We ran BLYP on Heusler Ru2TiSn in Fm-3m and found that its ΔHf is -0.44 eV atom⁻¹.
Experimentally, GaF3 (R-3c) has a band gap of 9.6 eV (rhombohedral). We ran hybrid DFT (HSE06) on GaF3 in R-3c (on the r2SCAN structure) and found that its calculated band gap is 7.73 eV.
We ran PBE+D3 on buetschliite (K2Ca(CO3)2) and found that its G_iso is 22.6 GPa, its E (polycrystalline average) is 58.7 GPa, its ν (polycrystalline) is 0.299, its second-order elastic constant C11 is 121 GPa, its second-order elastic constant C12 is 38.9 GPa and its second-order elastic constant C13 is 28.3 GPa.
Experiment gives V5Si3 (I4/mcm) a formation enthalpy of -0.623 eV/atom (tetragonal, 298 K). When tetragonal pentavanadium trisilicide is calculated with revPBE+D3, the ΔHf is -0.72 eV atom⁻¹.
Measurements on Fe3Si (Fm-3m) find a formation enthalpy of -93.8 kJ/mol (298 K). We ran DFT (PBE) on D03 triiron silicide and found that its ΔHf is -0.32 eV atom⁻¹.
Measurements on DyVO4 (I41/amd) find a = 7.143, c = 6.313 Å (diffraction). When dysprosium vanadate in I41/amd is calculated with DFT (r2SCAN), the lattice parameter a is 7.121 Å and the unit-cell parameter c is 6.269 Å.
When rock-salt SrTe in Fm-3m is calculated with r²SCAN, corrected for spin-orbit coupling, the ΔHf is -2.03 eV atom⁻¹.
We ran BLYP on orthorhombic potassium sulphate and found that its second-order elastic constant C33 is 37.2 GPa, its second-order elastic constant C44 is 5.6 GPa and its second-order elastic constant C66 is 15.8 GPa.
We ran HSEsol on CsInTe2 in C2/c and found that its ΔHf is -0.87 eV atom⁻¹.
When monoclinic TlGaSe2 in C2/c is calculated with optB88-vdW, the ΔHf is -0.57 eV atom⁻¹.
Experimentally, CeO2 (Fm-3m) has an electronic permittivity of 5.31 (single crystal, transmissivity and reflectivity). We ran hybrid DFT (HSE06) on cubic cerium dioxide (using the r²SCAN-relaxed structure) (remark: on the structure from r²SCAN) and found that its high-frequency dielectric constant is 5.73.
As measured, LiTaO3 (R3c) has a formation enthalpy of -1416 kJ/mol, or -2.935 eV/atom (rhombohedral, powder, 298 K, oxide melt solution calorimetry with thermochemical cycle). We ran RPBE on LiNbO3-type lithium tantalate and found that its ΔHf is -2.56 eV atom⁻¹.
Experiment gives Ca3Fe2Si3O12 (Ia-3d) a volume of 10.96 Å³/atom (diffraction). When andradite (Ca3Fe2Si3O12) is calculated with r²SCAN+D3, the cell volume per atom is 10.9 A^3/atom.
As measured, ScAl3 (Pm-3m) has a = 4.1 Å (Cu3Au type). We ran r²SCANh on L12 scandium trialuminide and found that its lattice parameter a is 4.082 Å.
In the lab, CaTe (Fm-3m) shows an optical gap of 4.1 eV. We ran G0W0 from r²SCAN, plus r²SCAN's shift by spin-orbit coupling on rock-salt CaTe in Fm-3m (on the r2SCAN+rVV10 structure) and found that its calculated band gap is 2.91 eV.
When Cu2GeS3 (Cc) is measured, a = 6.439, b = 11.307, c = 6.42 Å (polycrystal, powder XRD, on the paper's own axes). When monoclinic copper germanium sulfide is calculated with DFT (r2SCAN), the lattice parameter a is 6.423 Å, the lattice parameter b is 11.211 Å, the unit-cell parameter c is 6.443 Å and the lattice angle β is 109.05 deg.